Simulation summary

Task: estimate the r2SCAN+SOC result for neutral V_Ta (site 2 of 2) in Ta4WMo5 [P4/mmm, #123] (40-atom supercell, elemental reference states) (remark: doubtful: it includes the strain energy of another functional's geometry).
Answer: E_form 5.10 eV

Q: What does DFT (LDA) give for the (001) surface of Rh8Co [I4/mmm] (7.5 Å film) (remark: not the ground state)?
A: The density of states N(E) averaged over approximately EF ± 0.2 eV is 1.875 states/eV per atom, the spin polarization ratio near the Fermi energy is -2.10 % and the maximum spin magnetic moment on a single atom is 1.608 Bohr magnetons.

Task: estimate the hybrid DFT (HSE06) result for a (001)-oriented slab of Pd6NiAl2 (film thickness ca. 12 Å, Miller indices {110} in the underlying tetragonal lattice, In substitution at the outermost Al positions).
Answer: calculated bandgap energy 0.00 eV

Task: estimate the DFT-PBEsol result for La2PdPtGe2N2 [P-4m2, #115].
Answer: density of states N(E) averaged over approximately EF ± 0.4 eV 0.368 states/eV per atom and energy relative to the composition-weighted average of LaPdGeN and LaPtGeN in their P4/nmm forms -3.937 meV/atom

Q: What does DFT-PBEsol give for the (11-20) surface of YPd2ZnGa2 [P-3m1] (8.5 Å film)?
A: The surface energy per unit area is 1.40 J/m^2.

Q: What does DFT (r2SCAN) give for Y5AgSeS3 [Cm, #8]?
A: The crystallographic density Dx is 5.327 g/cm³, the average distance from each atom to its closest neighbor is 2.782 Å, the a is 13.43 Å, the unit cell dimension b is 3.942 Å, the unit-cell parameter c is 9.906 Å and the conventional-cell β is 120.1 degrees.

Q: What does DFT (LDA) give for Np2TaRh9 [P-3m1, #164]?
A: The net magnetization is 0.23 Bohr magnetons per atom.

Q: What does r2SCAN+D3(BJ) give for HfZrVTeSe5 [P1, #1]?
A: The density of states N(E) averaged over approximately EF ± 0.4 eV is 0.378 states/eV per atom, the spin polarization ratio near the Fermi energy is 64.55 %, the maximum spin magnetic moment on a single atom is 1.563 Bohr magnetons and the energy relative to the composition-weighted average of HfZrVTe6 and HfZrVSe6 in their R3 forms is 2.724 meV/atom.

Q: What does DFT (r2SCAN) give for neutral V_O (site 2 of 2) in BaZnO2 [Cmcm, #63] (32-atom supercell, elemental reference states)?
A: The E_form is 4.83 eV.

Q: What does PET-OMat-S (machine-learned potential) give for a neutral Ga vacancy (site 3 of 4) in Ga4Al3AsSb6 [P1] (42-atom cell, from the pure elements)?
A: The E_form is 2.06 eV.

Task: estimate the vdW-DF-C09 result for RbGeF2Cl [P21/m, #11].
Answer: calculated bandgap energy 3.83 eV

Q: What does MACE-MPA-0 (machine-learned potential) give for neutral Cu_i in Ba4Bi2O [P21/m, #11] (28-atom supercell, elemental reference states)?
A: The E_form is 0.94 eV.

Q: What does DFT-PBEsol give for the (010) surface of LiSrAs [Pnma] (9.0 Å film)?
A: The VBM depth below vacuum is 3.11 eV.

Q: What does r2SCAN+rVV10 give for Co substituting for Fe in fcc Fe [Fm-3m] (12.5% Co)?
A: The density of states N(E) averaged over approximately EF ± 0.4 eV is 0.900 states/eV per atom, the spin polarization ratio near the Fermi energy is -72.24 %, the net spin magnetic moment per cell is 21.35 Bohr magnetons and the maximum spin magnetic moment on a single atom is 2.899 Bohr magnetons.

Q: What does PBEsol+D3 give for a sheet of GaAlS3 [Cmc21] (2 layers)?
A: The VBM depth below vacuum is 6.50 eV.

Task: estimate the HISS result for La2MoO5 [I4/m, #87].
Answer: calculated energy gap between occupied and unoccupied states 1.806 eV and maximum spin magnetic moment on a single atom 0.397 Bohr magnetons

Task: estimate the OFR2 result for a (100)-oriented slab of VRh2 (approx. thickness 10 Å, Pt instead of the outermost Rh).
Answer: work function 4.75 eV

Q: What does TM give for a neutral B interstitial in YRhAu2 [P4/mmm] (32-atom cell, from the pure elements) (remark: doubtful: it includes the strain energy of another functional's geometry)?
A: The E_form is 0.92 eV.

Q: What does DD-r2SCANH give for Mg_In in InGaZnO4 [R3m, #160] (substituted fraction x = 1/4)?
A: The calculated largest energy gap near the Fermi level is 3.183 eV, the calculated energy gap between occupied and unoccupied states is 0.000 eV, the net spin magnetic moment per cell is 1 Bohr magnetons and the maximum spin magnetic moment on a single atom is 0.106 Bohr magnetons.
As measured, undoped InGaZnO4 (R-3m) has a band gap of 3.27 eV (powder, optical gap).

Q: What does PET-OMat-S (machine-learned potential) give for Er_Ca (6-fold site) in Ca5Ir3O12 [P-62m, #189] (substituted fraction x = 1/10)?
A: The energy of substitution is -2.32 eV.

Q: What does PBEsol+SOC give for AuCu3-type Pu3Ga (111) (5.1-Å-thick slab) (remark: not the ground state)?
A: The density of states N(E) averaged over approximately EF ± 0.2 eV is 4.038 states/eV per atom, the maximum spin magnetic moment on a single atom is 4.926 Bohr magnetons and the maximum absolute site-resolved orbital moment m_orb is 1.833 Bohr magnetons.

Q: What does PET-OMat-S (machine-learned potential) give for neutral V_Se in SnZnSeTe [Cm, #8] (36-atom supercell, elemental reference states) (remark: doubtful: it includes the strain energy of another functional's geometry)?
A: The E_form is 1.61 eV.

Q: What does r2SCAN+SOC give for Ga6PAs5 (100) [C2, #5] (11.9-Å-thick slab) (remark: doubtful: it includes the strain energy of another functional's geometry)?
A: The surface energy per unit area is 0.72 J/m^2.

Q: What does DFT (LDA) give for Sb substituting for Si in orthorhombic SiS2 [Ibam] (1 in 12)?
A: The net spin magnetic moment per cell is 1 Bohr magnetons and the maximum spin magnetic moment on a single atom is 0.298 Bohr magnetons.

Task: estimate the DFT-PBEsol result for PtTe (101) [P42/mmc, #131] (10.2-Å-thick slab).
Answer: surface energy per unit area 0.61 J/m^2

Q: What does DFT-PBEsol give for VRuCoGa [P4mm]?
A: The C12 is 223.9 GPa, the C13 is 154.4 GPa, the C33 is 281.7 GPa, the C44 is 102.9 GPa, the maximum spin magnetic moment on a single atom is 0.646 Bohr magnetons and the Poisson's ratio from the Hill-averaged bulk and shear moduli is 0.331.

Q: What does HSE12s give for neutral V_Cu (site 2 of 2) in TaRhCu2 [I-4m2, #119] (supercell of 36 atoms)?
A: The density of states N(E) averaged over approximately EF ± 0.4 eV is 0.381 states/eV per atom.

Task: estimate the hybrid DFT (HSE06) result for neutral Se_Hg (site 2 of 2) in Hg2Zn3Se5 [Cm, #8] (supercell of 30 atoms).
Answer: calculated largest energy gap near the Fermi level 1.282 eV and calculated energy gap between occupied and unoccupied states 1.282 eV

Task: estimate the DFT (r2SCAN) result for a (110)-oriented slab of Ca3Ga4Si2 (with a thickness of about 8 Å, orientation given in the ordered crystal's own axes).
Answer: density of states N(E) averaged over approximately EF ± 0.2 eV 0.482 states/eV per atom

Q: What does DFT-PBEsol give for Hf2Ti3CN4 [I4mm]?
A: The bulk modulus B is 274 GPa.

Q: What does MACE-MPA-0+D3(BJ) (machine-learned potential) give for neutral Ru_i in K2RuF2Cl4 [C2/m, #12] (36-atom supercell, elemental reference states)?
A: The E_form is 2.44 eV.

Task: estimate the optB86b-vdW result for Hf3Zr5Au8In4 [Amm2, #38] (remark: doubtful: it includes the strain energy of another functional's geometry).
Answer: formation energy per atom -0.53 eV per atom